Computed values

Q: What does DFT (r2SCAN) give for BaRh2SiS6 (P-1, No. 2)?
A: The cell volume per atom is 23.0 Å³/atom.

Q: What does AFQMC on the volume (with the RPA's size correction) give for SrO2 (Immm)?
A: The bulk modulus from auxiliary-field quantum Monte Carlo is 76 GPa, the V0 (AFQMC) is 15.20 Å³/atom and the relative change in cell volume on going from DFT to auxiliary-field QMC is 0.1 %.
Measurements on SrO2 (I4/mmm) find a volume of 13.76 Å³/atom (diffraction).